Simulation summary

With HSE06, we obtain for MnGa2S4 (I-4) a calculated least direct gap of 3.52 eV. As measured, it has a band gap of 3.75 eV (single crystal, along c, spectroscopic ellipsometry).
Calculations on Sr2Ti6O11N2 (Cm) with r²SCAN yield a calculated least direct gap of 2.18 eV.
Calculations on HgReO4Cl (C2/m) with r2SCAN+rVV10 yield a calculated least direct gap of 3.47 eV and a calculated band gap with spin-orbit coupling of 3.30 eV.
With r²SCAN, we obtain for YbPuO4 (R-3m) a calculated least direct gap of 0.44 eV and a calculated band gap with spin-orbit coupling of 0.37 eV.
Calculations on KNaCe2Se4 (P2/m) with HSE06 yield a calculated least direct gap of 2.99 eV.
With r²SCAN, we obtain for Pb2As2O5 (P21/c) a calculated least direct gap of 3.36 eV and a calculated band gap with spin-orbit coupling of 3.08 eV.
Calculations on Tl2SI6 (Fm-3m) with r2SCAN+rVV10 yield a calculated least direct gap of 0.78 eV and a calculated band gap with spin-orbit coupling of 0.14 eV.
With HSE06, we obtain for YAgOSe (P4/nmm) a calculated least direct gap of 2.01 eV and a calculated band gap with spin-orbit coupling of 1.91 eV.
With HSE06, we obtain for C7H14O2Cl2 (P1) a calculated least direct gap of 6.64 eV and a calculated band gap with spin-orbit coupling of 6.57 eV.
Calculations on CuIn2GeO6 (P1) with r²SCAN yield a calculated least direct gap of 1.21 eV.
Calculations on Sc2S3 (Fddd) with GW (G₀W₀@r2SCAN) yield a calculated least direct gap of 2.53 eV, a quasiparticle weight at valence top of 0.76 and a quasiparticle weight at conduction bottom of 0.76. Experimentally, it has a band gap of 2.8 eV.
Calculations on InGa2As3 (Cc) with GW (G₀W₀@r2SCAN) yield a calculated least direct gap of 1.02 eV, a quasiparticle weight at valence top of 0.76, a quasiparticle weight at conduction bottom of 0.78, a calculated band gap with spin-orbit coupling of 0.92 eV and a calculated least direct gap with spin-orbit coupling of 0.92 eV.
Calculations on C20H11NO2 (C2/c) with HSE06 yield a calculated least direct gap of 2.75 eV and a calculated band gap with spin-orbit coupling of 2.65 eV.
Calculations on Ca3GaP3 (Cmce) with HSE06 yield a calculated least direct gap of 1.33 eV and a calculated band gap with spin-orbit coupling of 1.32 eV.
With r2SCAN+rVV10, we obtain for Cs3La2CeS6 (C2/m) a calculated least direct gap of 0.72 eV.
Calculations on C15H10N2OS (P-1) with r2SCAN+rVV10 yield a calculated least direct gap of 2.35 eV.
Calculations on Cu2PtBr5 (P1) with HSE06 yield a calculated least direct gap of 0.96 eV.
Calculations on Ba3GdScS6 (R-3c) with HSE06 yield a calculated least direct gap of 2.94 eV.
With HSE06, we obtain for C12H14AgN3O3S (Pc) a calculated least direct gap of 2.79 eV and a calculated band gap with spin-orbit coupling of 2.78 eV.
With HSE06, we obtain for V(BF4)2 (C2/m) a calculated least direct gap of 5.14 eV.
Calculations on Cs3LaBi2S6 (C2/m) with HSE06 yield a calculated least direct gap of 2.86 eV, a calculated band gap with spin-orbit coupling of 2.25 eV and a calculated least direct gap with spin-orbit coupling of 2.25 eV.
With HSE06, we obtain for Tl3Y2ScS6 (C2/m) a calculated least direct gap of 2.41 eV, a calculated band gap with spin-orbit coupling of 1.66 eV and a calculated least direct gap with spin-orbit coupling of 2.17 eV.
Calculations on Tl6Si2O7 (P-3) with r²SCAN yield a calculated least direct gap of 1.78 eV and a calculated band gap with spin-orbit coupling of 1.66 eV.
Calculations on Cs2HgCdF6 (Fm-3m) with HSE06 yield a calculated least direct gap of 3.71 eV, a calculated band gap with spin-orbit coupling of 3.64 eV and a calculated least direct gap with spin-orbit coupling of 3.64 eV.